First-principles data

| Compound | Space group | Case | measured | Theory | Remark | Result |
|---|---|---|---|---|---|---|
| Hf2PtNiSi4 | Pm | - | - | r²SCAN | - | cell parameter a 5.207 Å; cell length b 3.922 Å; cell parameter along the c axis 5.757 Å; density 10.21 g cm⁻³; average distance from each atom to its closest neighbor 2.503 Å; interaxial angle β in the conventional cell 91.27 degrees |
| α-cobalt | P6_3/mmc | uniaxial strain ∥ [1-100]: -2.4%, transverse dimensions constant | unstrained Co (P63/mmc): band gap = 0 eV (a metal, no gap) | PBEsol+SOC | - | computed bandgap energy 0.0 eV |
| cubic Cu16Rh4Ta3Ti | P-43m | at a pressure of 4 GPa | - | r²SCAN | - | volume per atom 12 A^3/atom |
| monoclinic Cs2Te5 | C2/m | - | - | PET-MAD-S 1.6 (machine-learned potential) | without LO-TO splitting | highest phonon wavenumber at q = 0 (without LO–TO splitting) 160 cm-1 |
| orthorhombic GeNa4Si3 | Pmm2 | - | - | r²SCAN | - | DOS within ~0.2 eV of EF 0.256 states/eV per atom |
| tetragonal Li2O2Sr | I4_1/amd | - | - | r²SCAN | - | volume per atom 14 A^3/atom |
| monoclinic Mg8O16Si3Ti | Pm | - | - | rigid-ion Morse (force field) | - | compression modulus 117 GPa |
| tetragonal Cu3FeNi3 | I4mm | - | - | EAM (force field) | - | volume per atom 11 A^3/atom |
| hexagonal Bi2InLa | P6/mmm | with the lattice vectors of LaGaBi2 | - | r²SCAN | doubtful | DOS within ~0.4 eV of EF 0.235 states/eV per atom |
| rhombohedral AsBGaP | R3m | -1.2% (0001) biaxial strain | - | GGA-PBEsol | without LO-TO splitting | highest phonon wavenumber at q = 0 (without LO–TO splitting) 717 cm-1 |
| HgI | I4/mmm | - | - | HSE06+D3 | - | effective mass of electrons 0.21 m0 |
| triclinic O5TaV | P-1 | - | - | MVS | - | computed bandgap energy 2.0 eV |
| hexagonal AlN3Ti4 | P6_3/mmc | +1% (10-10) biaxial strain | - | GFN1-xTB (tight binding) | - | strain energy 2.010 meV/atom; average in-plane normal stress (+ tensile, − compressive) 3.095 GPa |
| MoSeTe | P-1 | - | - | rev-vdW-DF2 | - | density 7.120 g cm⁻³; average distance from each atom to its closest neighbor 2.618 Å; cell parameter a 3.304 Å; cell length b 6.297 Å; cell parameter along the c axis 7.057 Å; avg. NN distance at the Mo site (9 neighbors) 2.774 Å |
| hexagonal MnS2 (manganese disulfide) | P6_3mc | -3.6% (0001) biaxial strain, out-of-plane dimension fixed | unstrained MnS2 (Pa-3): ordered moment = 5 μB (for Mn, 4.2 K) | HSE | - | largest atomic spin magnetic moment 3.261 μ_B |
| orthorhombic SSe3Sr4 | Cmmm | - | - | GGA-PBEsol | - | computed bandgap energy 2.0 eV |
| Sr2ZnPBi | P21/m | - | - | DFT-LDA | - | formation energy per atom -0.9 eV/atom |
| orthorhombic ClF3Ge | Cmc2_1 | at a pressure of 4 GPa | - | HSE06+D3 | - | computed bandgap energy 6.2 eV |
| rhombohedral CdGa4Sb4Se | R3m | - | - | PET-MAD-S 1.6 (machine-learned potential) | without LO-TO splitting | highest phonon wavenumber at q = 0 (without LO–TO splitting) 235 cm-1 |
| HfZr2S3Se3 | Cm | +1.6% biaxial strain in the (001) plane, other dimensions held | - | HSE06+D3(BJ) | - | computed bandgap energy 1.5 eV |
| monoclinic AsGa4In3P6 | Cm | -2.25% (100) biaxial strain | - | optB88-vdW | - | computed bandgap energy 1.1 eV |
| cubic CsHgCl3 | Pm-3m | - | - | r²SCAN | - | frequency of the lowest Γ-point optical mode (negative values denote imaginary frequencies) 36.76 cm-1 |
| monoclinic CuF3 (copper(III) fluoride) | C2/m | +4.5% [010]/[001] shear strain | - | rSCAN | - | net magnetization 0.5 μB per atom |
| Si2C3 | Imma | - | - | r2SCAN+D3(BJ)-ATM | - | volume per atom 11 A^3/atom |
| tetragonal AsAu5V | P4/mmm | with the lattice vectors of VPd5As | - | GGA-PBEsol | - | DOS within ~0.2 eV of EF 0.714 states/eV per atom; near-EF spin polarization 36.44 %; largest atomic spin magnetic moment 2.042 μ_B; magnetocrystalline anisotropy constant K (K > 0 for an easy axis) 2.911 MJ/m³; orbital part of the moment on the most strongly magnetic element 0.060 μ_B |
| Pd4Au5 | I4/mmm | - | - | SevenNet-0 (machine-learned potential) | - | compression modulus 143 GPa |
| hexagonal Ga3PdSr2 | P6_3/mmc | - | - | PET-MAD-S 1.6 (machine-learned potential) | - | formation energy per atom -0.6 eV/atom |
| SrRhNiBiSb | P4/nmm | +4.5% shear strain between [100] and [001] | - | GGA-PBEsol | - | DOS within ~0.2 eV of EF 0.681 states/eV per atom; shear stress component 1.365 GPa |
| Co3AgCu4 | P2/m | - | - | PET-OMat-S (machine-learned potential) | - | compression modulus 146 GPa |
| Zr2NbSnS8 | P2/m | - | - | HSE06+D3(BJ) | - | volume per atom 21 A^3/atom |
| orthorhombic FeIrNiV | Pmmm | -0.5% (001) biaxial strain | - | GGA-PBEsol | doubtful | distance from V to its farthest first-shell neighbor 2.579 Å; out-of-plane strain normal to (001) 0.455 % |
| InGa2AlAs4 | I-4 | - | - | r²SCAN | - | shear sound speed (polycrystalline) 2.881 km/s; θD^el 329.7 K |